Simulation summary

With r2SCAN, we obtain for Nb3Au (Pm-3n, no. 223) (remark: the magnetic order is undecided) a largest atomic moment of 0.14 μB, a magnetisation of 0.11 T, a size of the spin polarisation at Fermi level of 14 % and a lead of parallel spins over the best other order of 2 meV per magnetic atom. Calculations on full-Heusler Co2FeAl with r2SCAN yield a largest atomic moment of 2.93 μB, a magnetisation of 1.29 T and a size of the spin polarisation at Fermi level of 64 %. In the lab, it shows a saturation magnetisation of 1.23 T (bulk). In the lab, CoFe0.5Al0.5 (Pm-3m) shows an ordered moment of 2.68 μB (film, 10 nm, for Fe, 300 K, XMCD sum rules). Calculations on WOI2Br (C2/m, no. 12) with HSE06 (remark: the magnetic order is undecided) yield a largest atomic moment of 0.39 μB and a magnetisation of 0.00 T. With r2SCAN, we obtain for YFe2B2 (I4/mmm) (remark: the magnetic order is undecided) a largest atomic moment of 1.69 μB, a magnetisation of 0.57 T, a size of the spin polarisation at Fermi level of 8 % and a lead of parallel spins over the best other order of 0.0 meV per magnetic atom. With r2SCAN+rVV10, we obtain for Ho2Mg (I4/mmm) (remark: 4f moments left out) a largest atomic moment of 0.26 μB, a magnetisation of 0.14 T and a size of the spin polarisation at Fermi level of 18 %. Calculations on YFeSbO6 (C2, no. 5) with r2SCAN yield a largest atomic moment of 3.13 μB, a magnetisation of 0.00 T and a lead of parallel spins over the best other order of -6 meV per magnetic atom. With r2SCAN, we obtain for Fe9ZnGe2 (P4/mmm, no. 123) a largest atomic moment of 2.71 μB, a magnetisation of 1.79 T, a size of the spin polarisation at Fermi level of 3 % and a lead of parallel spins over the best other order of 88 meV per magnetic atom. With r2SCAN+rVV10, we obtain for La4InSb2 (I-42d, no. 122) (remark: the magnetic order is undecided) a largest atomic moment of 0.07 μB, a magnetisation of 0.03 T, a size of the spin polarisation at Fermi level of 10 % and a lead of parallel spins over the best other order of 1 meV per magnetic atom. With r2SCAN, we obtain for MnMoN2 (Pbcm) a largest atomic moment of 3.82 μB, a magnetisation of 0.00 T and a lead of parallel spins over the best other order of -305 meV per magnetic atom. Calculations on BaCu(PO4)F (P212121, no. 19) with r2SCAN+U (remark: the magnetic order is undecided) yield a largest atomic moment of 0.76 μB, a magnetisation of 0.11 T and a lead of parallel spins over the best other order of 0.0 meV per magnetic atom. With r2SCAN, we obtain for ScTi (Pbcm) a largest atomic moment of 0.63 μB, a magnetisation of 0.00 T, a size of the spin polarisation at Fermi level of 0.00 % and a lead of parallel spins over the best other order of -20 meV per magnetic atom. With r2SCAN, we obtain for Ti3NiZn2 (P4mm, no. 99) (remark: the magnetic order is undecided) a largest atomic moment of 0.32 μB, a magnetisation of 0.00 T, a size of the spin polarisation at Fermi level of 0.00 % and a lead of parallel spins over the best other order of -1 meV per magnetic atom. With PBEsol, we obtain for FeCoAl2 (P4/mmm) (remark: the magnetic order is undecided) a largest atomic moment of 0.49 μB, a magnetisation of 0.11 T, a size of the spin polarisation at Fermi level of 64 % and a lead of parallel spins over the best other order of 4 meV per magnetic atom. Calculations on Ti3Zn2Ga (Cmmm, no. 65) with r2SCAN yield a largest atomic moment of 0.82 μB, a magnetisation of 0.00 T, a size of the spin polarisation at Fermi level of 0.00 % and a lead of parallel spins over the best other order of -9 meV per magnetic atom. With r2SCAN, we obtain for SmMn6Sn4Ge2 (P6/mmm, no. 191) (remark: 4f moments left out) a largest atomic moment of 3.57 μB, a magnetisation of 0.00 T, a size of the spin polarisation at Fermi level of 0.00 % and a lead of parallel spins over the best other order of -11 meV per magnetic atom. With r2SCAN+U+rVV10, we obtain for NiRuF6 (R-3, no. 148) a largest atomic moment of 1.73 μB and a magnetisation of 0.00 T.